Simulation summary

* 2H delafossite AlCuO2, biaxial ε∥ = +1%, (10-10) plane: PBEsol (remark: doubtful) hole mass (harmonic mean over directions) 8.017 m_e; vs experiment: unstrained AlCuO2 (delafossite 3R, R-3m): hole mass 0.9 m_e (single crystal, in the basal plane, 300 K, ARPES)
* NiVO4 (P2/c): SevenNet-l3i5 (machine-learned potential) bulk modulus 115 GPa
* AsAl2CNO (R-3m): MACE-MPA-0+D3(BJ) (machine-learned potential) energy of formation -0.76 eV/atom
* Pb5S3Te3Zn (#156): WC (remark: doubtful: the gap is so narrow that the bands may be inverted) hole mass (harmonic mean over directions) 0.386 m_e
* BaFScSn (#129): PBEsol (remark: doubtful) hole mass (harmonic mean over directions) 0.730 m_e
* chalcopyrite AgInTe2: HSEsol calculated smallest direct gap 0.870 eV; vs experiment: smallest direct gap 1.12 eV (300 K, absorption)
* A15 V3Au (Pm-3n), +0.75% biaxial strain in the (111) plane: r2SCAN volume 14.3 Å³/atom; vs experiment: unstrained V3Au (Pm-3m): volume 15.57 Å³/atom (diffraction)
* I4MgV (#12), up-up-down spin configuration: TPSSh largest spin moment on one atom 2.626 μB, energy relative to the parallel start 4.786 meV per V atom
* BiInS2 (#166), biaxial ε∥ = +2.4%, (0001) plane: r2SCAN strain normal to the (0001) plane -0.732 %
* C28H12F4N4O2S2 (P-1), at 2 GPa: LDA calculated band gap 0.26 eV
* Cr5NbW4 (#123): PET-OMat-S (machine-learned potential) shear modulus (Hill average) 111.5 GPa, Young's modulus (Hill average) 291.8 GPa, elastic constant C11 454.2 GPa, elastic constant C12 156.1 GPa, elastic constant C13 152.9 GPa, elastic constant C33 445.3 GPa
* Si4Ge3Sn (Cmm2): PBEsol onset of strong absorption (10 per μm) 1.585 eV, reflectance at 589 nm 46.40 %, refractive index at 589 nm 4.997, refractive index at 193 nm 0.705, extinction coefficient at 193 nm 2.501
* AuMn5Pt4 (#123): HSE12s (remark: not the ground state) calculated band gap 0.00 eV
* RbPbRhF6 (F-43m): OFR2 mean electron mass 0.80 m_e
* AlAu6Cu (#123): PBEsol density 16.47 g/cm³, mean distance to the nearest neighbour 2.822 Å, lattice constant a 4.017 Å, lattice constant c 7.948 Å, mean distance from the Cu site to its 12 nearest neighbours 2.826 Å
* Li2YAsO4 (P2/m): RPA@r2SCAN energy of formation -2.18 eV/atom
* Ca3Nb2O8 (#166): SG4 (remark: doubtful) hole mass (harmonic mean over directions) 1.876 m_e
* Nb2WReTe8 (Pmm2): HSE06 calculated band gap 0.00 eV
* OSn (#87), biaxial ε∥ = +1.2%, (100) plane: rev-vdW-DF2 hole mass (harmonic mean over directions) 1.068 m_e, energy relative to the unstrained cell 0.727 meV/atom, mean in-plane stress, positive in tension 0.544 GPa
* Cs2Rb2KCuBi2 (R-3m): PBEsol energy of formation -0.29 eV/atom
* half-Heusler GeNiTi, +1.6% uniaxial strain parallel to [111]: LDA mean electron mass 0.88 m_e
* Ba6Pd5O15 (R32): vdW-DF2 (remark: doubtful: a missing or small moment may come from starting with too little spin, or none) calculated band gap 0.00 eV
* CrHf5 (#65), lattice parameters set to Ti5Cr values: r2SCAN calculated band gap 0.00 eV
* MgMnSn (#129), magnetic moments reversed on every other (001) plane: v2-sregTM calculated band gap 0.00 eV
* Mo2S8TaTi (#187), +1.6% uniaxial strain parallel to [1-100]: HSE06+D3(BJ) density of states within about 0.4 eV of the Fermi level 0.198 states/eV per atom
* Tl2PdF3Cl (Amm2): LDA (remark: doubtful: it includes the strain energy of another functional's geometry) energy of formation -1.41 eV/atom
* ordered In0.8Al0.2As0.4Sb0.6 (#44): SOGGA volume 30.5 Å³/atom
* AlIrO4 (#47), Pmmm ordered phase, 50% dissimilar pairs: r2SCAN spin polarisation near the Fermi level 9.53 %
* PPd5Sn (#123): r2SCAN energy of formation -0.55 eV/atom
* Al2Ga2NP3 (#156), -1.5% uniaxial strain parallel to [0001]: TASK calculated smallest direct gap 1.526 eV
* BiLiO6Si2 (#146): PBEsol energy of formation -2.17 eV/atom
* InLa5Se4 (#87), +2% uniaxial strain parallel to [110]: r2SCAN volume 30.2 Å³/atom